Calculated properties

GGA-PBE run on C2Nb4PS in P-6m2, (0001) biaxial strain, ε = -1.2% finished: cell volume per atom = 14 Å^3/atom
PW91 run on palladium (Pd) in Fm-3m finished: bulk modulus = 167 GPa; vs measured: bulk modulus 180.8 GPa (298 K, isothermal)
MACE-MPA-0 (machine-learned potential) run on scandium aluminate (ScAlO3) in R3m finished: C44 = 121.8 GPa, Voigt-Reuss-Hill Poisson ratio ν_VRH = 0.285, longitudinal wave velocity of the polycrystalline aggregate = 9.251 km s⁻¹, polycrystalline transverse sound velocity = 5.071 km s⁻¹, Debye temperature derived from elastic moduli = 766.0 K; vs measured: ScAlO3 (Pnma): longitudinal speed of sound 9.25 km/s (polycrystal, bulk density 4.15 g/cm3); ScAlO3 (perovskite, Pnma): transverse speed of sound 5.72 km/s (isotropic aggregate value)
PBE+D3(BJ) run on BiBrCd2 in P3m1 (remark: doubtful: it includes the strain energy of another functional's geometry) finished: heat of formation = -0.2 eV/atom
GGA-PBEsol run on KLaO6Ti2 in I-42m finished: ρ_calc = 5.234 g/cm³, average nearest-neighbor distance = 2.079 Å, unit-cell parameter a = 5.466 Å, cell parameter along the c axis = 7.851 Å, mean distance d_avg of the 12 nearest atoms from the K site = 2.756 Å
GGA-PBE run on Mg2GaAl3O8 in C2/m finished: lowest Γ-point phonon frequency excluding acoustic modes (imaginary reported as negative) = 158.1 cm-1
SevenNet-0 (machine-learned potential) run on willemite-II silicon nitride in I-43d, at 16 GPa finished: cell volume per atom = 9 Å^3/atom; vs measured: Si3N4 (P63/m) at ambient pressure: volume 10.42 Å³/atom (diffraction)
MACE-MPA-0 (machine-learned potential) run on cesium monosilicide (CsSi) in I41/acd, (100) biaxial strain, ε = +1.5% finished: cell volume per atom = 40 Å^3/atom; vs measured: unstrained CsSi (P-43n): volume 38.53 Å³/atom (293 K, diffraction)
RPBE run on L12 GeNi3 in Pm-3m finished: cell volume per atom = 12 Å^3/atom
PBE0@PBE run on ordered Ga1.5Al0.5O3 in R3, (0001) biaxial strain, ε = +1% finished: calculated band gap Eg = 5.2 eV; vs measured: Ga1.5Al0.5O3 (alloy, monoclinic beta, C2/m): band gap 5.15 eV (film, XPS energy loss onset)
LDA run on CdMg6Se2Te5 in R3m finished: cell volume per atom = 31 Å^3/atom
LDA run on silica (SiO2) in P42/mnm, cell parameters taken from GeO2 finished: calculated direct gap Eg,dir = 2.567 eV
GGA-PBEsol run on Au2S6TeV3 in P-62m finished: cell volume per atom = 17 Å^3/atom
GGA-PBE run on ordered Cd0.5Zn0.5O in P-4m2 finished: unit-cell parameter a = 3.424 Å, cell parameter along the c axis = 4.968 Å, ρ_calc = 5.981 g/cm³, average nearest-neighbor distance = 2.069 Å, shortest center-to-vertex distance in the Cd coordination polyhedron = 2.221 Å, first-shell Cd bond distance (max.) = 2.221 Å
GGA-PBEsol run on FeHO2 in C2/c finished: heat of formation = -1.2 eV/atom; vs measured: FeHO2 (α, goethite, Pnma): formation enthalpy -562.6 kJ/mol (298 K)
r²SCAN+D3(BJ) run on TiPt3SSe7 in Pm, at 4 GPa finished: first-shell Se bond distance (max.) = 2.695 Å, volume change = -8.968 %
GGA-PBE run on Mg3O7Zn4 in R3m, 14% unlike-species pairs, R3m ordering finished: ρ_calc = 4.300 g/cm³, average nearest-neighbor distance = 1.997 Å, unit-cell parameter a = 3.268 Å, cell parameter along the c axis = 55.93 Å
GGA-PBE run on rutile-type zirconia in P42/mnm finished: calculated band gap Eg = 3.6 eV; vs measured: ZrO2 (phase not stated): band gap 5.7 eV (approximate)
revPBE run on InSbSeTe2, 2D form, ε_biax = +6% in plane finished: calculated band gap Eg = 0.4 eV
GGA-PBE run on In3PAsSb in P3m1 finished: cell volume per atom = 31 Å^3/atom
r²SCAN run on ordered W0.5Mo0.5Se2, 2D form finished: ionization potential (IP) = 5.4 eV
MACE-MPA-0 (machine-learned potential) run on FeLa2O6Si in P4/mmm finished: lowest Γ-point phonon frequency excluding acoustic modes (imaginary reported as negative) = -219.4 cm-1
GGA-PBEsol run on ZrOS in P213 finished: lowest Γ-point phonon frequency excluding acoustic modes (imaginary reported as negative) = 137.5 cm-1, mean electronic dielectric constant ε∞ = 7.889, orientationally averaged refractive index in the long-wavelength limit = 2.809, birefringence (ne − no) = 0.000
PET-OMAD-S (machine-learned potential) run on ordered InP0.5Sb0.5 in P-4m2 finished: C44 = 29.07 GPa, Voigt-Reuss-Hill Poisson ratio ν_VRH = 0.305, Vickers hardness (empirical model) = 3.469 GPa, longitudinal wave velocity of the polycrystalline aggregate = 3.913 km s⁻¹, polycrystalline transverse sound velocity = 2.074 km s⁻¹, Debye temperature derived from elastic moduli = 222.8 K
r²SCAN run on LaSO in Cmce, -1.5% uniaxial strain along [100] finished: strain energy per atom = 1.567 meV/atom, uniaxial stress σ (positive in tension) = -1.699 GPa
GGA-PBEsol run on WCoGe in P-62m, -3% biaxial strain in the (10-10) plane finished: cell volume per atom = 13 Å^3/atom
LDA run on manganese(II) bromide (MnBr2) in R-3m (remark: not the ground state) finished: C44 = 6.70 GPa, max. atomic spin moment ms = 4.551 Bohr magnetons, Voigt-Reuss-Hill Poisson ratio ν_VRH = 0.303; vs measured: MnBr2 (trigonal, P-3m1): ordered moment 5 μB (for Mn, 1.35 K)
r²SCAN+rVV10 run on zirconium silicon telluride (ZrSiTe) in P4/nmm, under uniaxial strain of -3% in the [110] direction, other dimensions fixed (remark: doubtful: it relaxed to a cell whose proportions differ from the given one's by over 8%) finished: strain energy per atom = 12.92 meV/atom, uniaxial stress σ (positive in tension) = -6.524 GPa
HSE06@PBE run on As2F12LiNa in R-3m, at 1.5 GPa finished: calculated band gap Eg = 7.3 eV
GGA-PBEsol run on Al3As2P in Cmc21, uniaxially strained by +1.5% along [010] finished: hole effective mass mh* harmonically averaged over directions = 0.336 m_0, strain energy per atom = 1.700 meV/atom, uniaxial stress σ (positive in tension) = 1.659 GPa
GGA-PBEsol run on N3Nb2Zr in P-3m1, cell parameters taken from TiNb2N3 finished: electronic DOS in a window of about ±0.2 eV centered on the Fermi energy = 0.381 states/eV per atom
LDA run on CoFe2Mn in P2/m finished: total magnetic moment per atom = 1.7 μB/atom